DFT results

DFT (PBEsol) run on CaIn2SiO6 in #9, pressurized to 8 GPa (remark: doubtful) finished: hole effective mass (harmonic mean over directions) = 2.212 m_0
DFT (PBEsol) run on InB6Sb7 in #146 finished: hole effective mass (harmonic mean over directions) = 0.195 m_0
DFT (PBEsol) run on Mg2LuSbO6 in #146 finished: hole effective mass (harmonic mean over directions) = 2.714 m_0, polycrystalline shear modulus in the Voigt-Reuss-Hill approximation = 84.57 GPa, Young's modulus E in the Hill approximation = 214.4 GPa, second-order elastic constant C11 = 276.4 GPa, second-order elastic constant C12 = 113.8 GPa
DFT (PBEsol) run on Sr4Hf3O10 in #139 finished: hole effective mass (harmonic mean over directions) = 1.326 m_0
r2SCAN meta-GGA run on Al7P2As2Sb3 in #160 finished: hole effective mass (harmonic mean over directions) = 0.302 m_0
rVV10 run on C28H12F4N4O2S2 in #2 (remark: doubtful: two programs disagree under rVV10) finished: hole effective mass (harmonic mean over directions) = 1.375 m_0
DFT (PBEsol) run on chalcopyrite ZnGeAs2 in I-42d, at 2 GPa finished: hole effective mass (harmonic mean over directions) = 0.059 m_0; vs experiment: ZnGeAs2 (chalcopyrite, I-42d) at ambient pressure: hole mass = 0.4 m_e
DFT (PBEsol) run on Cd2HfTiO6 in R3, -3% uniaxial strain along [0001] (remark: doubtful) finished: hole effective mass (harmonic mean over directions) = 1.402 m_0
rev-vdW-DF2 run on ZrS3 in #63, +1.5% [001] uniaxial strain, lateral dimensions fixed finished: hole effective mass (harmonic mean over directions) = 2.041 m_0, energy relative to the unstrained structure = 1.958 meV/atom, longitudinal stress in uniaxial tension (+) or compression (−) = 2.110 GPa; vs experiment: unstrained ZrS3 (P21/m): hole mass = 0.49 m_e (along a, nano-ARPES)
DFT (PBEsol) run on BaLuTe2F in #123 finished: hole effective mass (harmonic mean over directions) = 0.324 m_0
rVV10 run on Li7SbO6 in #146 (remark: doubtful) finished: hole effective mass (harmonic mean over directions) = 4.396 m_0
HSE06+D3(BJ) run on C5H8F4N2O in C2/c (remark: doubtful) finished: hole effective mass (harmonic mean over directions) = 9.101 m_0